## AgTaO3 (space group Pm-3m), on the lattice of KTaO3
HSE results
theoretical E_gap: 3.41 eV

## HfW2O8 (hafnium tungstate) (space group P-3m1, trigonal)
HSE06+D3(BJ) results
remark: doubtful
m_h* (harmonic average over directions): 3.419 mₑ

## Sr2Zr3O8 (space group C2/m)
HSE results
heat of formation: -3.47 eV per atom

## Mn2Na3O6Sb (space group C2/m, monoclinic)
GGA-PBEsol results
largest on-site spin moment: 4.380 Bohr magnetons

## GaGeNb6 (space group Pm-3, cubic)
SCAN results
heat of formation: -0.30 eV per atom

## AlCu2GaO4 (space group P-3m1, trigonal), +1.6% biaxial strain in the (0001) plane
optB88-vdW results
energy difference ΔE with respect to the unstrained lattice: 4.680 meV per atom
mean biaxial stress (tension positive): 4.614 GPa

## AuGaU (space group P63/mmc, hexagonal)
HSE results
theoretical E_gap: 0.00 eV

## C2H6Zn (space group P21/c, monoclinic), on the lattice of C2H6Cd
DD-RSH-CAM results
theoretical E_gap: 7.27 eV

## F8TlV (space group Amm2, orthorhombic), -1% uniaxial strain along [001]
GGA-PBEsol results
remark: doubtful
m_h* (harmonic average over directions): 0.881 mₑ

## PbO (lead(II) oxide) (space group Fm-3m, cubic), on the lattice of BaO
GGA-PBEsol results
isotropic shear modulus μ (Hill approximation): 21.33 GPa
isotropic Young's modulus in the Voigt–Reuss–Hill (VRH) scheme: 53.63 GPa
stiffness matrix element C11: 50.73 GPa
stiffness matrix element C12: 29.89 GPa
stiffness matrix element C44: 34.32 GPa
isotropic Poisson ratio (VRH): 0.257

## Cr3Cu2SbSe8 (space group R-3m, rhombohedral), spins parallel
HSE results
largest on-site spin moment: 3.054 Bohr magnetons

## C2Mn5 (space group C2/c, monoclinic)
r²SCAN results
density of states within about 0.4 eV of the Fermi energy: 1.085 states/eV per atom

## FeCoPdNi (space group P2/m), +1% biaxial strain in the (001) plane
WC results
density of states within about 0.2 eV of the Fermi energy: 0.940 states/eV per atom
average electron speed at the Fermi level: 3.130 10⁵ m/s
DOS spin polarization near E_F: -68.81 %
largest on-site spin moment: 2.919 Bohr magnetons
energy difference ΔE with respect to the unstrained lattice: 3.390 meV per atom
mean biaxial stress (tension positive): 4.376 GPa

## La3NbO7 (space group Cmcm, orthorhombic), +2.4% uniaxial strain along [010], other dimensions held
HSE results
average nearest-neighbor distance ⟨d_NN⟩: 2.164 angstrom
min. Nb–1NN distance: 1.991 angstrom
maximum distance from Nb to its first-shell neighbors: 1.991 angstrom

## AgCoLa2 (space group P21/m, monoclinic), -1.5% uniaxial strain along [010]
r²SCAN results
maximum distance from La to its first-shell neighbors: 2.949 angstrom

## Al3Ir2Ta (space group P4/mmm, tetragonal)
GGA-PBEsol results
density of states within about 0.2 eV of the Fermi energy: 0.209 states/eV per atom

## F6PtRb (space group R-3m, rhombohedral)
r²SCAN results
density of states within about 0.2 eV of the Fermi energy: 1.460 states/eV per atom

## NbRh5 (space group Cmmm, orthorhombic)
r²SCAN results
heat of formation: -0.38 eV per atom

## As2PbSb2SnZn2 (space group Ama2, orthorhombic)
PET-OMAD-S (machine-learned potential) results
transverse elastic wave velocity in the polycrystal: 1.796 km/s
θ_D^el: 196.0 K

## LaMnWO6 (space group Cc)
PBE+U results
net magnetization: 0.44 μ_B/atom

## CuOScSe (space group R-3m, rhombohedral), on the lattice of ScCuOS
GGA-PBEsol results
theoretical min. direct gap: 1.210 eV

## AuFeSb4 (space group P2/m, monoclinic), -1.5% biaxial strain in the (001) plane
r²SCAN results
maximum distance from Fe to its first-shell neighbors: 2.532 angstrom
relative change in the (001) interplanar spacing: 0.716 %

## ZrO2 (space group Pnma)
HSE results
theoretical E_gap: 5.97 eV
measured: ZrO2 (phase not stated): band gap 5.6 eV

## InN3W (space group Pmc21, orthorhombic), on the lattice of YWN3
HSE06+BSE results
median optical transition energy E_med: 4.414 eV

## CdF6Na2Zn (space group Fm-3m, cubic)
optB88-vdW results
remark: doubtful: the differences between the cells may be largely numerical noise or rounding
bulk modulus: 71 GPa

## GeNbSiTaV2 (space group Pm, monoclinic)
PET-OMat-S (machine-learned potential) results
remark: without LO-TO splitting
highest-frequency Γ mode without LO–TO splitting: 406 1/cm

## HfFeBC (space group P4/nmm), +1.5% biaxial strain in the (001) plane
r²SCAN results
remark: not the ground state
net magnetization: 0.39 μ_B/atom

## TiN (titanium nitride) (space group P-6m2, hexagonal)
GGA-PBEsol results
V/N: 9.6 Å³ per atom
measured: TiN (Fm-3m): volume 9.49 Å³/atom (diffraction)

## Al2MgSe4 (space group R-3m, rhombohedral)
DD-RSH-CAM results
theoretical min. direct gap: 2.560 eV

## CdRhTe (space group F-43m, cubic)
SevenNet-l3i5 (machine-learned potential) results
V/N: 22.0 Å³ per atom

## ClIPSbSr4 (space group P1, triclinic)
SG4 results
remark: doubtful: it includes the strain energy of another functional's geometry
heat of formation: -1.41 eV per atom

## C3I3N3 (space group R-3c, rhombohedral), at 3 GPa
DD-r²SCANH results
theoretical E_gap: 3.98 eV